Simulation summary

According to r2SCAN+rVV10, orthorhombic lithium aluminum diselenide (Pna21) has a volume of 23 Å³/atom.
According to r2SCAN meta-GGA, monoclinic Y2Ir2Si (C2/c) has a volume of 20 Å³/atom.
According to r2SCAN meta-GGA, GePN3 (P21) has a volume of 12 Å³/atom.
According to r2SCAN meta-GGA, tetragonal Th3OsC3 (P4/mmm) has a volume of 19 Å³/atom.
As measured, LiSrAs (Pnma) has a volume of 23.13 Å³/atom (295 K, diffraction). According to HSE06 hybrid DFT, LiSrAs (Pnma) has a volume of 23 Å³/atom.
At the r2SCAN meta-GGA level, tetragonal Cu2BeSiS4 (I-42m) shows a volume of 17 Å³/atom.
According to r2SCAN meta-GGA, tetragonal Na2MgGeTe4 (I-42m) has a volume of 30 Å³/atom.
At the r2SCAN meta-GGA level, Nb6Co16Ge7 (Fm-3m) shows a volume of 13 Å³/atom.
According to r2SCAN meta-GGA, tetragonal TiMnH4 (P4/mmm) has a volume of 7 Å³/atom.
At the r2SCAN meta-GGA level, Sr4Ni3O9 (P321) shows a volume of 12 Å³/atom.
According to r2SCAN meta-GGA, Mn2Ni (Pnma) has a volume of 13 Å³/atom.
When Fe2O3 (R-3c) is measured, the volume is 10.06 Å³/atom (diffraction). At the r2SCAN meta-GGA level, alpha-diiron trioxide shows a volume of 10 Å³/atom.
At the r2SCAN meta-GGA level, tetragonal Sr2CuO2Se (P4/mmm) shows a volume of 18 Å³/atom.
At the HSE06 hybrid DFT level, monoclinic RbRh5S8 (C2/m) shows a volume of 19 Å³/atom.
When K2Te (Fm-3m) is measured, the volume is 45.15 Å³/atom (diffraction). According to r2SCAN+rVV10, cubic dipotassium telluride (Fm-3m) has a volume of 45 Å³/atom.
According to r2SCAN meta-GGA, monoclinic molybdenum tetraphosphide (C2/c) has a volume of 16 Å³/atom.
According to r2SCAN meta-GGA, hexagonal ZrFe3 (P63/mmc) has a volume of 14 Å³/atom.
According to r2SCAN+rVV10, tetragonal Cu2GaBS4 (I-42m) has a volume of 16 Å³/atom.
At the r2SCAN meta-GGA level, TiSn4O10 (P-1) shows a volume of 12 Å³/atom.
At the r2SCAN+rVV10 level, orthorhombic La2SnSe5 (Pbam) shows a volume of 26 Å³/atom.
Experiment gives Na2Ti3O7 (P21/m) a volume of 12.16 Å³/atom (diffraction). According to r2SCAN meta-GGA, Na2Ti3O7 (P21/m) has a volume of 12 Å³/atom.
At the r2SCAN meta-GGA level, GeSi7 (R3m) shows a volume of 20 Å³/atom.
Experiment gives SeO2 (P42/mbc) a volume of 14.65 Å³/atom (173 K, diffraction). According to r2SCAN meta-GGA, α-selenious anhydride has a volume of 15 Å³/atom.
At the r2SCAN+rVV10 level, Cs2PbBr4 (I4/mmm) shows a volume of 44 Å³/atom.
At the r2SCAN meta-GGA level, tetragonal Mn7GaN2 (P4/mmm) shows a volume of 12 Å³/atom.
According to r2SCAN+rVV10, tetragonal LiCu2SbS4 (I-42m) has a volume of 20 Å³/atom.
At the r2SCAN meta-GGA level, rhombohedral MgNi3H6 (R-3m) shows a volume of 7 Å³/atom.
In experiments on WCo3 (P63/mmc), the volume is 11.69 Å³/atom (diffraction). According to r2SCAN meta-GGA, χ-WCo3 has a volume of 12 Å³/atom.
According to r2SCAN meta-GGA, orthorhombic Tb3Ni6Sn5 (Immm) has a volume of 18 Å³/atom.
Experimentally, CdIn2Te4 (I-4) has a volume of 34.10 Å³/atom (diffraction). According to HSE06+D3, defect chalcopyrite cadmium indium telluride (I-4) has a volume of 34 Å³/atom.
At the r2SCAN meta-GGA level, orthorhombic HoMnSi (Pnma) shows a volume of 19 Å³/atom.
In experiments on SrY2O4 (Pnma), the volume is 14.58 Å³/atom (diffraction). At the HSEsol level, SrY2O4 (Pnma) shows a volume of 14 Å³/atom.